Simulation summary

When Hf2Ge (No. 140) (+0.5% strain applied along the [110] axis) is calculated with optB88-vdW, the volume is 19.7 Å^3/atom.
When ScLi2RbAs2 (No. 164) is calculated with HSE06, the calculated smallest valence-to-conduction band gap at the same k-point is 1.597 eV.
When SrLaAg2Ga2 (P-3m1) is calculated with PBEsol (remark: without LO-TO splitting), the highest Γ-point phonon frequency is 161 1/cm.
We ran PBEsol on AlPt2Mo (No. 123) and found that its single-crystal elastic constant C13 is 204.2 GPa, its single-crystal elastic constant C33 is 342.4 GPa, its single-crystal elastic constant C44 is 103.7 GPa, its Poisson's ratio from the Hill-averaged bulk and shear moduli is 0.321, its isotropic aggregate V_P is 5.135 km/s and its polycrystalline transverse sound velocity is 2.636 km/s.
We ran r2SCAN on VCoGe (P63/mmc) (-0.8% biaxial strain in the (0001) plane) and found that its volume is 12.1 Å^3/atom.
We ran PBEsol on Li2TeO3 (No. 150) and found that its formation energy is -1.50 eV/atom.
When InAlWO6 (P-31c) (+1% biaxial strain in the (0001) plane) is calculated with MACE-MPA-0 (machine-learned potential), the volume is 11.6 Å^3/atom.
We ran PET-OMat-S (machine-learned potential) on PtY2Te (No. 160) and found that its lowest zone-center optical phonon frequency (negative if imaginary) is 82.67 1/cm.
We ran PBEsol on Pd4Si (No. 65) and found that its formation energy is -0.48 eV/atom.
When ScZn2 (P6/mmm) is calculated with r2SCAN-L, the calculated bandgap is 0.00 eV.
When Sc2Na2S3Te (No. 5) is calculated with PBEsol, the static dielectric constant κ is 11.1.
We ran PBEsol on SnRb2Cl6 (No. 164) and found that its lowest zone-center optical phonon frequency (negative if imaginary) is 27.87 1/cm, its average high-frequency dielectric constant is 2.955, its static refractive index n(0) averaged over directions is 1.719 and its Δn (n_e − n_o) is -0.076. When SnRb2Cl6 (Fm-3m) is measured, the refractive index is 1.665 (powder, at 589 nm, grain immersion in white light).
We ran HSE06 on Sr2SeH2 (No. 164) and found that its volume is 22.6 Å^3/atom.
We ran RS-DDH on ScCsO2 (No. 194) (at the lattice parameters of CsLuO2) and found that its calculated bandgap is 4.28 eV.
When CuPdRhZr (No. 47) (at the lattice parameters of ZrRhPdAu) is calculated with r2SCAN+SOC, the DOS within ~0.2 eV of E_F is 0.295 states/eV per atom and the mean magnitude of the group velocity on the Fermi surface is 3.078 10⁵ m/s.
When Sc2NS (No. 160) is calculated with r2SCAN, the basal-plane resistivity scaling figure of merit (ρ_0λ) is 12.52 10⁻¹⁶ Ω m² and the ρ_0 × λ (∥ c) is 45.92 10⁻¹⁶ Ω m².
We ran PBEsol on Ta8Cd (I4/mmm) and found that its bulk modulus K is 193 GPa.
We ran PBEsol on VAlCa2O6 (No. 225) and found that its density is 4.093 g cm⁻³, its ⟨d_NN⟩ is 2.011 Å, its unit-cell parameter a is 7.443 Å and its average of the 12 shortest interatomic distances from the Ca site is 2.631 Å.
We ran LDA on Al3NiPtPdZr3 (No. 174) (remark: doubtful: it includes the strain energy of another functional's geometry) and found that its formation energy is -0.84 eV/atom.
We ran r2SCAN on TaCuGe (No. 139) and found that its phonon contribution to the basal-plane electrical resistivity at 300 K is 29.31 uOhm cm, its phonon-limited resistivity along the c axis at 300 K is 26.78 uOhm cm, its total EPC strength λ is 0.333 and its mean free path of electrons at 300 K is 10.72 nm.
We ran LDA on PtIr (No. 166) (at the lattice parameters of IrRh) and found that its DOS within ~0.2 eV of E_F is 1.220 states/eV per atom, its mean magnitude of the group velocity on the Fermi surface is 5.269 10⁵ m/s, its polarization-averaged intraband plasma energy is 9.062 eV, its ab-plane unscreened plasma frequency is 8.877 eV, its unscreened plasma frequency along c is 9.421 eV and its product of resistivity and electron mean free path, averaged over directions is 3.982 10⁻¹⁶ Ω m².
When Ba2LaNbO6 (C2/m) (+2% uniaxial strain along [100]) is calculated with LC-ωPBE, the volume is 16.1 Å^3/atom. In experiments on unstrained Ba2LaNbO6 (C2/m), the volume is 15.61 Å³/atom (300 K, diffraction).
We ran r2SCAN+D3(BJ)-ATM on ZnCdCaS3 (No. 8) (remark: without LO-TO splitting) and found that its highest Γ-point phonon frequency is 317 1/cm.
When CuGaSn2O6 (R3) is calculated with HSEsol+SOC (remark: doubtful), the calculated smallest valence-to-conduction band gap at the same k-point is 0.604 eV.